Calculated properties

When Sr2CoMnO5 (P4/mmm, tetragonal) is calculated with DFT-r2SCAN (remark: doubtful), the N(E) within ~0.4 eV of E_F is 0.215 states/eV per atom and the near-E_F spin polarization is -27.82 %.
In the lab, Te (P3121) shows a volume of 33.94 Å³/atom (diffraction). When Te-I is calculated with CHGNet 0.3.0+D3(BJ) (machine-learned potential), the atomic volume is 33.6 Å³/atom.
When Sn at the Ti position (SnTi) in Hf3Ti2N5 (R-3m, rhombohedral) (16.7% Sn) is calculated with rev-vdW-DF2, the N(E) within ~0.4 eV of E_F is 0.352 states/eV per atom.
We ran SevenNet-0 (machine-learned potential) on O at the N position (ON) (site 3 of 4) in Ga3AlN4 (P3m1, trigonal) (1 in 16) and found that its ΔE_sub is -1.56 eV.
We ran DFT-PBE on Pb substituting for Bi in rhombohedral BiFeO3 (R3c) (1 in 6) and found that its length of lattice vector a is 5.599 Å, its c is 13.97 Å, its average bond length at the dopant site (6 nearest neighbors) is 2.566 Å and its relative change in volume per atom is -1.010 %.
Experiment gives Ta2O5 (phase not stated) an electronic permittivity of 4.84 (refractive index squared) and a refractive index of 2.28 (at 400 nm). We ran DFT-PBE on Ta2O5 (C2/m, monoclinic) and found that its mean electronic dielectric constant ε_∞ is 3.735 and its polarization-averaged long-wavelength refractive index is 1.933.
When Hg3SSeTe (11-20) (P3m1, trigonal) (8.9 Å film) is calculated with Stillinger-Weber (force field), the surface formation energy is 0.49 J/m².
When TiPtSi (110) (F-43m, cubic) (10.4 Å film) is calculated with DFT-PBE, the ionization potential is 4.20 eV.
We ran MACE-MPA-0 (machine-learned potential) on the (100) surface of BaSrTiHfO6 (I-4) (11.4 Å film) and found that its surface formation energy is 1.02 J/m².
When Pb3S2Se (I4/mmm, tetragonal) is calculated with MACE-MPA-0 (machine-learned potential), the atomic volume is 28.3 Å³/atom.
When Al substituting for Si in Ta6GeSi (Pm-3) (1 in 4) is calculated with DFT-r2SCAN, the N(E) within ~0.4 eV of E_F is 0.895 states/eV per atom.
When a neutral missing Ta atom (VTa) (site 4 of 4) in Ta5NbN6 (Cm, monoclinic) (24-atom cell) is calculated with DFT-r2SCAN (remark: doubtful), the N(E) within ~0.4 eV of E_F is 0.227 states/eV per atom.
When Rb2NiTe2 (010) (Immm, orthorhombic) (16.3 Å film) is calculated with DFT-PBE, the electron affinity χ is 3.53 eV.
When Hf at the Zr position (HfZr) in BaZrAg2Sb4 (P4mm, tetragonal) (1 in 4) is calculated with DFT (LDA), the length of lattice vector a is 4.250 Å, the c is 10.95 Å, the average bond length at the dopant site (12 nearest neighbors) is 3.167 Å and the relative change in volume per atom is -0.133 %.
When MgAu2PbSn2 (11-20) (R3m, rhombohedral) (4.6 Å film) is calculated with MACE-MPA-0 (machine-learned potential), the surface formation energy is 0.47 J/m².
When Ti2SiGe (100) (C2/m, monoclinic) (8.7 Å film) is calculated with DFT-PBEsol, the workfunction is 3.79 eV.
We ran DFT (LDA) on the (100) surface of YSc3In2N6 (C2/m) (4.9 Å film) and found that its workfunction is 4.25 eV.
When Li3Cd (110) (Fm-3m, cubic) (13.9 Å film) is calculated with DFT-PBE (remark: doubtful: it includes the strain energy of another functional's geometry), the surface formation energy is 0.60 J/m².
When Zr2Ag (001) (I4/mmm, tetragonal) (6.0 Å film) is calculated with DFT-PBE (remark: doubtful: it includes the strain energy of another functional's geometry), the surface formation energy is 2.22 J/m².
When a sheet of SnGeSb4Te8 (C2/m) (2 layers) is calculated with LAK, the electron affinity χ is 4.07 eV.
When AlB3P4 (P-43m, cubic) is calculated with DFT-PBE, the double refraction (n_e − n_o) is 0.000.
We ran DFT-PBEsol on Li4SrN2 (110) (I41/amd, tetragonal) (4.0 Å film) and found that its workfunction is 2.92 eV.
When an isolated sheet of BiSbTe2Se (R3m, rhombohedral) (2 layers) is calculated with PET-MAD-S 1.6+D3(BJ) (machine-learned potential), the cleavage energy E_cl is 0.40 J/m².
We ran PBE+D3(BJ) on In2SeS (P3m1, trigonal) and found that its electron band mass is 0.10 m0.